DFT results

Q: What does HLE17 give for Al4B14Ba6O33 (P-1) (on the r2SCAN structure)?
A: The theoretical band gap is 6.22 eV.

As measured, S2Sn (P-3m1) has a band gap of 2.22 eV (hexagonal, 300 K).
Task: estimate the SCAN result for 1T-S2Sn.
Answer: theoretical band gap 1.84 eV

When HgCl2 (Pnma) is measured, the band gap is 4.4 eV.
Q: What does HSE06+D3 give for HgCl2 (Pnma)?
A: The theoretical band gap is 4.26 eV.

In experiments on OZn (P63mc), the band gap is 3.37 eV (wurtzite).
Q: What does r²SCAN0 give for OZn (on the r2SCAN structure)?
A: The theoretical band gap is 3.53 eV.

Task: estimate the r²SCANh result for Br3CsMn (P63/mmc).
Answer: theoretical band gap 4.59 eV

Task: estimate the CAM-B3LYP result for orthorhombic Ba2SiO4 (Pnma) (on the r2SCAN structure).
Answer: theoretical band gap 9.71 eV

Q: What does r²SCAN0 give for NdN (Fm-3m) (on the r2SCAN structure) (remark: 4f levels left out)?
A: The theoretical band gap is 1.44 eV.

When Dy2O3 (Ia-3) is measured, the band gap is 4.9 eV.
Q: What does mTASK give for Dy2O3 (Ia-3) (on the r2SCAN structure) (remark: 4f levels left out)?
A: The theoretical band gap is 6.72 eV.

In the lab, H3KO6Se2 (Pbcn) shows an optical gap of 4.9 eV (single crystal, 298 K, approximate value, optical absorption edge).
Q: What does HSE06 give for H3KO6Se2 (Pbcn) (on the r2SCAN+rVV10 structure)?
A: The theoretical band gap is 6.09 eV.

Experiment gives Cu2Rb2S4Ti (P42/mcm) a band gap of 2.19 eV (optical absorption).
Task: estimate the r²SCAN0 result for Cu2Rb2S4Ti (P42/mcm) (on the r2SCAN structure).
Answer: theoretical band gap 3.49 eV

Q: What does r²SCAN+D4 give for S11Ta2Tl4 (P-1)?
A: The theoretical band gap is 1.66 eV.

Experimentally, Cl2Sn (Pnma) has a band gap of 3.9 eV.
Q: What does DD-r²SCANH with spin-orbit coupling give for cotunnite-type Cl2Sn (Pnma) (on the r2SCAN+rVV10 structure)?
A: The theoretical band gap is 4.56 eV.

Task: estimate the LC-ωPBE result for O18Se5Sr2V3 (Pnma) (on the r2SCAN+U structure).
Answer: theoretical band gap 9.87 eV

In experiments on ClOV (Pmmn), the band gap is 2.1 eV.
Q: What does r²SCAN give for ClOV (Pmmn)?
A: The theoretical band gap is 0.92 eV.

Task: estimate the PBE0 result for Sn2Ta2O7 (Fd-3m) (on the r2SCAN structure).
Answer: theoretical band gap 3.03 eV

Experimentally, O8W2Zr (P213) has an optical gap of 4.0 eV (at an unstated temperature).
Task: estimate the G0W0 from r²SCAN, plus r²SCAN's shift by spin-orbit coupling result for alpha-O8W2Zr (on the r2SCAN structure).
Answer: theoretical band gap 5.96 eV

Measurements on Te2W (1T' monolayer, Pmn21) find a band gap of 0.06 eV (monolayer, film, doped, ARPES).
Q: What does HSE06, corrected for spin-orbit coupling give for Te2W (Pmn21)?
A: The theoretical band gap is 0.00 eV.

In the lab, Sr3Ti2O7 (I4/mmm) shows a band gap of 3.2 eV (layered perovskite).
Q: What does r²SCANh give for Ruddlesden–Popper Sr3Ti2O7 (I4/mmm) (on the r2SCAN structure)?
A: The theoretical band gap is 3.18 eV.

Q: What does r²SCAN0 give for HfPtSn (F-43m)?
A: The theoretical band gap is 2.01 eV.

Task: estimate the BEEF-vdW result for F4OW (P-1).
Answer: theoretical band gap 4.53 eV

Experiment gives AgI (P63mc) a band gap of 2.8 eV.
Q: What does r²SCAN, corrected for spin-orbit coupling give for β-AgI?
A: The theoretical band gap is 1.64 eV.

As measured, S2Zn (Pa-3) has a band gap of 2.7 eV.
Task: estimate the r²SCAN's gap plus its shift to 300 K, by r²SCAN's harmonic phonons, and in part a learned potential's expansion of a structure that it relaxed and DFT didn't result for pyrite-type S2Zn (on the r2SCAN structure).
Answer: theoretical band gap 1.54 eV

Experiment gives P2Zn3 (P42/nmc) a band gap of 1.51 eV (300 K).
Task: estimate the r²SCANh result for tetragonal P2Zn3.
Answer: theoretical band gap 1.21 eV

Experiment gives IKO3 (P1) an optical gap of 4.02 eV (single crystal, 298 K, optical absorption edge).
Q: What does PBE give for rhombohedral IKO3 (R3m)?
A: The theoretical band gap is 2.60 eV.